Computed values

Compound	Symmetry	Case	Method	Volume [Å3/atom]	experiment
Zn3SSeTe	P3m1	(0001) biaxial strain, ε = -1.5%	Stillinger-Weber (force field)	23.5	-
NbMoO5	Amm2	-1% biaxial strain in the (010) plane	GGA-PBEsol	13.2	-
Co3Cu	Pmmm	-	MACE-MPA-0 (machine-learned potential)	11.2	-
Sn3C2Ge	I-4m2	-	GGA-PBE	20.3	-
Nb2W2Mo	I4/mmm	-	SCAN	16.4	-
Mo4S5Se3	P3m1	(0001) biaxial strain, ε = -1%	rev-vdW-DF2	18.5	-
Ba2InCrO5	Ima2	-	PBE+U	16.7	-
InAl3O6	R3	ordering with R3 symmetry, 50% of pairs unlike	GGA-PBEsol	9.5	-
WC-type molybdenum phosphide	-	(0001) biaxial strain, ε = -1.2%	GGA-PBEsol	13.9	unstrained MoP (P-6m2): volume 14.35 Å³/atom (diffraction)
YAl3In2N6	P3m1	-	GGA-PBEsol	10.7	-
PtNi7Si8	Cm	+1.5% uniaxial strain along [010]	GGA-PBE	12.7	-
Pb2SnSSe2	Immm	-	PET-OMat-S (machine-learned potential)	28.4	-